formula & symmetry & system & functional & remark & result & experimental value \\
\hline
monoclinic In1 Sb1 Se1 Te2 & Pm & - & PET-MAD-S 1.6+D3(BJ) (machine-learned potential) & - & arithmetic mean of the Voigt and Reuss shear moduli 15.74 GPa; Hill-averaged Young's modulus 40.59 GPa; maximum zone-centre phonon frequency ω$_{max}$ of the modelled cell 194.4 1/cm; Poisson's ratio ν$_H$ in the Hill approximation 0.289; longitudinal sound velocity v$_l$ (polycrystalline) 2.885 km/s; aggregate shear-wave velocity V$_S$ 1.571 km/s & - \\
tetragonal In1 N3 Sc2 & I4/mmm & neutral In-on-Sc antisite, 30-site supercell & HSE06 & - & computed maximum gap around the Fermi energy 1.930 eV; computed E$_{LUMO}$ − E$_{HOMO}$ 1.930 eV & - \\
Ge7Si & P3m1 & Ga substituting for Ge (site 2 of 7), 14.3% Ga & r2SCAN & - & lattice parameter along the a axis 3.961 Å; lattice parameter c 13.23 Å; average bond length at the dopant site (4 nearest neighbors) 2.463 Å; relative change in volume per atom 0.339 % & - \\
rutile (titanium(IV) oxide) & - & neutral missing Ti atom, biaxial ε$_∥$ = -1% on (001), 48 atoms/cell & r2SCAN & doubtful: the moment doesn't fit the electron count, so bands are partly filled on this k-mesh & computed maximum gap around the Fermi energy 1.830 eV; computed E$_{LUMO}$ − E$_{HOMO}$ 0.000 eV & undoped TiO2 (rutile, P42/mnm): band gap 3.1 eV (nominal reported gap) \\
hexagonal chromium(III) nitride(11$\bar{2}$0) surface & P$\bar{6}$m2 & 8.0-Å-thick slab & r²SCAN+rVV10 & doubtful: it includes the strain energy of another functional's geometry & surface energy γ 2.6 J/m2 & - \\
InGaSSe & R3m & - & PBE+D3(BJ) & - & mean atomic volume 25 Å^3/atom & - \\
tetragonal Fe1 Ga2 Pt1 & P4/mmm & - & PBE & doubtful & mean density of states in a window of roughly ±0.2 eV centred on E$_F$ 0.299 states/eV per atom & - \\
Ru2PtNi & C2/m & - & PBE & - & lattice parameter along the a axis 8.907 Å; b-axis lattice constant 2.698 Å; lattice parameter c 4.603 Å; volumetric mass density 13.92 g/cm3; average distance from each atom to its closest neighbor 2.619 Å; ∠(a, c) of the conventional cell 100.4 ° & - \\
orthorhombic Hg2 K1 & Imma & - & PBEsol & - & mean density of states in a window of roughly ±0.4 eV centred on E$_F$ 0.468 states/eV per atom & - \\
hexagonal S2 Se2 Sn1 W1 & P$\bar{6}$m2 & - & rVV10 & - & mean density of states in a window of roughly ±0.4 eV centred on E$_F$ 0.403 states/eV per atom & - \\
orthorhombic palladium monosilicide & - & - & PBE & - & formation energy from the elements -0.5 eV/atom & formation enthalpy -57.8 kJ/mol, or -0.3 eV/atom \\
rhombohedral ordered Mg$_{0.5}$Zn$_{0.5}$O & R$\bar{3}$m & - & PBE & - & formation energy from the elements -2.0 eV/atom & - \\
monoclinic magnesium metasilicate(100) surface & C2/m & 12.3-Å-thick slab & PBEsol & - & E$_{vac}$ − E$_{VBM}$ 7.8 eV & - \\
Ag3In2BiO6 & C2/m & - & PBE & - & formation energy from the elements -0.9 eV/atom & - \\
Ag4Br3Cl & P-43m & - & GFN1-xTB (tight binding) & - & compression modulus 38 GPa & - \\
orthorhombic Co1 Cu1 Ge2(100) surface & Pmn2$_1$ & 7.0-Å-thick slab & vdW-DF2 & doubtful: it includes the strain energy of another functional's geometry & surface energy γ 0.9 J/m2 & - \\
MgZn3S3Te & P3m1 & Sb substituting for Te, 1 in 4 & r²SCAN+D3(BJ)-ATM & doubtful: it includes the strain energy of another functional's geometry & ΔE$_{sub}$ 1.3 eV & - \\
WZ indium monophosphide & - & - & Vashishta (force field) & - & mean atomic volume 26 Å^3/atom & InP (F-43m): volume 25.41 Å³/atom (diffraction) \\
Pb1 S2 Sn1 & - & (110)-oriented film, roughly 12 Å in thickness, a {100} face of the cubic parent, outermost lead substituted with mercury & LDA & - & electron work function 5.1 eV & - \\
Hf2Ti3N5 & I4/mmm & O substituting for N (next to 1 Hf and 5 Ti), 20% O & PBEsol & - & lattice parameter along the a axis 3.078 Å; lattice parameter c 21.67 Å; average bond length at the dopant site (6 nearest neighbors) 2.175 Å; relative change in volume per atom 0.245 % & - \\
trigonal ordered W$_{0.5}$Mo$_{0.5}$S$_{1.5}$Te$_{0.5}$ & P3m1 & Se replacing S (site 5 of 6), sublattice concentration 1/18 & PBE+D3(BJ) & - & ΔE$_{sub}$ 0.4 eV & - \\
Cd2SeTe & Pmn21 & - & r2SCAN & - & formation energy from the elements -0.6 eV/atom & - \\
dicesium tin hexaiodide double perovskite(111) surface & - & 7.0-Å-thick slab & LDA & - & electron affinity χ 5.4 eV & - \\
rhombohedral Ba1 Hf1 N2(11$\bar{2}$0) surface & R3m & 5.5-Å-thick slab & PBE & doubtful: it includes the strain energy of another functional's geometry & surface energy γ 0.8 J/m2 & - \\
InTe & R3m & neutral Te vacancy (site 2 of 2), under +1.2% of biaxial strain in the (0001) plane, 28-atom cell, In-rich & PBE+D3(BJ) & doubtful & E$_{form}$ 1.6 eV & - \\
Al2PAs & R3m & neutral As-on-P antisite, 28-atom cell & HSE06@PBE & - & computed maximum gap around the Fermi energy 2.076 eV; computed E$_{LUMO}$ − E$_{HOMO}$ 2.076 eV & - \\
hexagonal Ag1 Ba1 Bi1 & P6$_3$/mmc & neutral H interstitial, 24-site supercell & r2SCAN & doubtful: the moment doesn't fit the electron count, so bands are partly filled on this k-mesh & total spin moment per cell 0.505 Bohr magnetons; largest single-site spin moment (m$_{max}$) 0.068 Bohr magnetons & - \\
orthorhombic Ag1 Al2 Cu1(100) surface & Imm2 & 5.8-Å-thick slab & PW91 & - & surface energy γ 1.0 J/m2 & - \\
α-quartz silicon(IV) oxide & P3$_2$21 & - & r2SCAN & - & computed band-gap energy 6.2 eV & band gap 9.0 eV (quartz, approximate) \\
Al4PAs3 & Pmm2 & Ge substituting for P, under -2.4% of biaxial strain in the (001) plane, 1 in 4 & r2SCAN & - & computed maximum gap around the Fermi energy 1.204 eV; computed E$_{LUMO}$ − E$_{HOMO}$ 0.000 eV & - \\
PtCoO2 & R-3m & (11-20) surface, 5.7 Å film & rev-vdW-DF2 & doubtful: it includes the strain energy of another functional's geometry & surface energy γ 2.0 J/m2 & - \\
Zn2SSe & P3m1 & (11-20) surface, 5.9 Å film & PBE & - & surface energy γ 0.3 J/m2 & - \\